Computed values

r2SCAN+rVV10 gives NP-SnPdLa an energy of formation of -1.0 eV/atom. r2SCAN+rVV10 predicts that Hf₅Sb₃ [Pnma] has an elongation of the equilibrium shape of 1.07, a flatness of the equilibrium shape of 1.08, a share of the equilibrium shape on its main form of face of 30 %, a mean surface energy of the equilibrium shape of 1.445 J/m², a formation energy of a 5 nm particle of -0.318 eV per atom and a sphericity of the equilibrium shape of 0.95. RPBE predicts that a (111) slab of AlCo₂B₂ [Cmmm] has an adsorption energy of N by RPBE of -0.62 eV. r2SCAN+rVV10 predicts that SnIrU [P6̄2m] has a bulk modulus of 146 GPa. r2SCAN gives RuNiYGe₂ [I4̄m2] a volume of 17 Å³/atom. r2SCAN+rVV10 gives the (211) surface of In32AsP31 [P-43m] a surface energy of 1.1 J/m2. r2SCAN predicts that the v_S× defect in Sc₂GeS [R3̄m] (S-rich) has a defect formation energy of 5.0 eV. r2SCAN+U gives Mo₁₂TiIn₁₁O₄₈ [P1] a largest atomic moment of 1.05 μB, a magnetisation of 0.18 T and a lead of parallel spins over the best other order of 1 meV per magnetic atom. HSE06 predicts that KCsTe₂ [P6̄2m] has a calculated least direct gap of 1.58 eV and a calculated band gap with spin-orbit coupling of 1.07 eV. HSE06 gives 3C-SiC [F-43m] a volume of 10 Å³/atom. In experiments on it, the volume is 10.35 Å³/atom (diffraction). r2SCAN+rVV10 gives a (010) slab of thortveitite-type zinc pyrovanadate a surface energy of 0.8 J/m2. r2SCAN gives Mg2Al2Te2S3 [P-3m1] a volume of 25 Å³/atom.